Calculated properties

When ScTaO4 (space group Pnc2) is calculated with HSE06, the lattice parameter along the a axis is 5.141 Å, the length of lattice vector b is 4.775 Å, the length of lattice vector c is 5.678 Å, the calculated density is 6.907 g cm⁻³ and the mean NN distance is 1.948 Å.
We ran PBEsol on LaAg4In (space group F-43m) and found that its heat of formation is -0.29 eV atom⁻¹.
When MgCN2 (magnesium cyanamide) (space group R-3m) is calculated with optB86b-vdW, the V/N is 10.9 Å3/atom.
We ran r2SCAN+D3(BJ) on ordered Ta2.5Nb0.5S2 (space group Cmmm) and found that its calculated density is 10.90 g cm⁻³, its mean NN distance is 2.569 Å, its lattice parameter along the a axis is 4.679 Å, its length of lattice vector b is 15.67 Å, its length of lattice vector c is 4.679 Å and its mean separation ⟨d⟩ between niobium and its 8 closest neighbors is 2.794 Å.
We ran r2SCAN on Ca6MgCd3Al2 (space group I4mm) and found that its heat of formation is -0.27 eV atom⁻¹.
When fluorite cadmium fluoride (space group Fm-3m) is calculated with rev-vdW-DF2 (remark: without LO-TO splitting), the highest Γ-point phonon frequency is 301 cm^-1. Experiment gives it a highest zone-centre phonon of 315 cm⁻¹ (300 K, Raman scattering).
When AlIn2As3 (space group P6322) is calculated with AM05, the heat of formation is -0.05 eV atom⁻¹.
We ran optB86b-vdW on AgNi4Sn (space group F-43m) (keeping the AgCu4Sn lattice) and found that its mean density of states in a window of roughly ±0.2 eV centred on EF is 1.214 states/eV per atom.
We ran vdW-DF-cx on MgRh5 (space group R32) and found that its heat of formation is -0.10 eV atom⁻¹.
When zirconium carbosulfide MAX phase (space group P63/mmc) (+3% biaxial strain parallel to (10-10), zero out-of-plane strain) is calculated with r2SCAN, the resistivity ρ at 300 K is 21.3 μΩ·cm. In the lab, unstrained Zr2CS (211 MAX phase, hexagonal, P63/mmc) shows a resistivity of 176 μΩ cm (ceramic, 99.2% dense, 293.15 K, four-probe).
We ran rMS-RPBEl on Ni5Al3 (space group Cmmm) (remark: doubtful: it includes the strain energy of another functional's geometry) and found that its heat of formation is -0.59 eV atom⁻¹.
When BaGeF4 (space group Amm2) is calculated with SG4, the computed direct band gap is 4.758 eV.
When LaRu2P2 (space group Fmmm) is calculated with r2SCAN-L, the mean density of states in a window of roughly ±0.4 eV centred on EF is 0.516 states/eV per atom.
We ran MS-B86bl on ordered Hf0.5Zr1.5Hg (space group P4mm) (keeping the HfZr3Pt2 lattice) and found that its computed bandgap energy is 0.00 eV.
When In2AlNSb2 (space group P3m1) (under an applied pressure of 4 GPa) is calculated with HSE12s, the computed bandgap energy is 0.00 eV.
When CsCaBr2Cl (space group Cmmm) is calculated with TASK (remark: doubtful), the directional harmonic mean hole mass ⟨1/mh*⟩⁻¹ is 1.557 m0.
When Ga4PAsSb2 (space group R3m) (under an applied pressure of 4.5 GPa) is calculated with MS-PBEl, the mean density of states in a window of roughly ±0.2 eV centred on EF is 0.020 states/eV per atom.
We ran PBEsol on HfVNi2Ge4 (space group P4mm) and found that its net spin moment is 0.10 μB/atom.
We ran PET-OMAD-S (machine-learned potential) on NaLi2N9 (space group C2/m) and found that its V/N is 12.0 Å3/atom.
When LaPtGe2Si (space group I4mm) is calculated with r2SCAN+rVV10, the V/N is 19.4 Å3/atom.
We ran LDA on LaYCN2O2 (space group P3m1) and found that its bulk modulus B0 is 126 GPa.
We ran r2SCAN on Si3C (space group P3m1) (at 15 GPa) and found that its calculated density is 3.070 g cm⁻³, its mean NN distance is 1.962 Å, its minimum first-shell distance around Si is 1.860 Å and its distance from silicon to the furthest atom in its first coordination sphere is 2.269 Å.
When CsLiSnCl6 (space group P312) is calculated with OFR2 (remark: doubtful), the directional harmonic mean hole mass ⟨1/mh*⟩⁻¹ is 4.718 m0.
We ran HSE06 on ordered Si0.5Ge0.5 (space group P3m1) and found that its lowest q = 0 optical phonon frequency ν_opt (minus sign if imaginary) is 61.98 cm^-1.